Simulation summary

BeCaO2 (I-42d) (+0.5% biaxial strain in the (001) plane) was studied in PET-OMat-S (machine-learned potential), where its volume equals 10.5 Å³/atom.
Within rVV10, V5CrFe4 (P4/mmm) (remark: without LO-TO splitting) is found to have a highest zone-center phonon frequency of 329 cm-1.
SrMnSeO6 (P312) was studied in r2SCAN meta-GGA, where its bulk modulus equals 120 GPa.
Within r2SCAN meta-GGA, LaCoPbN (P4/nmm) is found to have a density of states within about 0.2 eV of the Fermi level of 0.350 states/eV per atom, a spin polarisation near the Fermi level of -6.63 % and a largest spin moment on one atom of 1.566 μB.
BaPtSi3 (I4mm) (-4.5% biaxial strain in the (001) plane) was studied in PET-OMAD-S (machine-learned potential), where its volume equals 18.2 Å³/atom.
Sb4TeSe3Cl4 (P3m1) was studied in DD-RSH-CAM, where its computed band gap equals 1.83 eV.
Within PBEsol+DMFT, Fe7Pt2Co5 (P4/mmm) is found to have a largest lasting moment of a d shell in the paramagnet of 2.446 μB and a largest instantaneous moment of a d shell of 2.721 μB.
Within SevenNet-l3i5 (machine-learned potential), Ba2MgZnN (P4/mmm) is found to have a bulk modulus of 26 GPa.
Mg3Zn3S5Se (P1) (+1.2% uniaxial strain along [100]) was studied in DFT (PBEsol), where its volume equals 21.4 Å³/atom.
Mg4Hf4Cu3AgAu4 (P-43m) was studied in PET-MAD-S 1.6 (machine-learned potential), where its volume equals 17.5 Å³/atom.
Ge4Si5C3 (P3m1) (-0.8% biaxial strain in the (0001) plane) was studied in HSE06 hybrid DFT, where its computed band gap equals 0.00 eV.
Within TPSS, BaSi2 (P4332) (+0.75% biaxial strain in the (001) plane) (remark: doubtful: the gap is so narrow that the bands may be crossed or inverted) is found to have a computed smallest direct gap of 0.044 eV. In experiments on BaSi2 (Pnma), the smallest direct gap is 1.39 eV (film, 500 nm, 295 K, direct absorption edge from photocurrent spectrum).